Computed values

According to r²SCAN, a Se dopant on a Te site (site 3 of 3) in a sheet of Hf$_2$Te$_3$S$_3$ (+1% in-plane biaxial strain, 1 in 12 substituted) has a work function of 4.8 eV.

At the GGA-PBEsol level, the (11-20) surface of α-Ti (P63/mmc) (8.8 Å film) shows a work function of 2.5 eV. Experimentally, Ti (P63/mmc) has a work function of 4.16 eV (mean of literature values).

At the WC level, the (110) Cu$_2$InAl$_3$ surface (Fmm2, No. 42) (4.3 Å thin film) shows a work function of 4.3 eV.

At the GGA-PBE level, the (100) anti-rutile dititanium nitride surface (9.9 Å thin film) shows a work function of 3.3 eV.

At the optB88-vdW level, the (010) surface of NbVC (P21/m) (6.0 Å film) shows a work function of 3.8 eV.

According to RPBE, the (010) CoNiGe$_2$ surface (Pmn2$_1$, No. 31) (10.7 Å thin film) has a work function of 4.5 eV.

At the LDA level, the (010) elemental gallium surface (Cmce, No. 64) (3.8 Å thin film) shows a work function of 4.2 eV. In experiments on Ga (Cmce), the work function is 4.35 eV (polycrystal, 273 K, photoemission).

At the GGA-PBE level, the (100) FeSbAs surface (Pmn2$_1$, No. 31) (6.1 Å thin film) (remark: doubtful) shows a work function of 4.4 eV.

According to LDA, the (010) CoCuAl$_2$ surface (Cmmm, No. 65) (9.8 Å thin film) has a work function of 4.7 eV.

According to LDA, the (110) bcc indium metal surface (5.4 Å thin film) has a work function of 4.3 eV. As measured, In (I4/mmm) has a work function of 4.12 eV.

At the GGA-PBE level, the (010) WIrO$_4$ surface (Cmmm, No. 65) (10.1 Å thin film) shows a work function of 4.8 eV.

According to GGA-PBEsol, the (100) PrSbTe surface (P4/nmm, No. 129) (4.3 Å thin film) has a work function of 4.9 eV.

At the GGA-PBE level, the (010) TiNbGe$_4$ surface (Amm2, No. 38) (5.6 Å thin film) shows a work function of 4.4 eV.

At the GGA-PBEsol level, the (001) MnP-type chromium(III) phosphide surface (5.9 Å thin film) (remark: doubtful) shows a work function of 4.9 eV.

At the LDA level, the (11-20) surface of Ni2AsI (P-6m2) (7.5 Å film) shows a work function of 4.4 eV.

At the PBE+D3(BJ) level, a two-dimensional crystal of TaAsBr (R3m, No. 160) (1 layer thick) (remark: doubtful) shows a work function of 3.9 eV.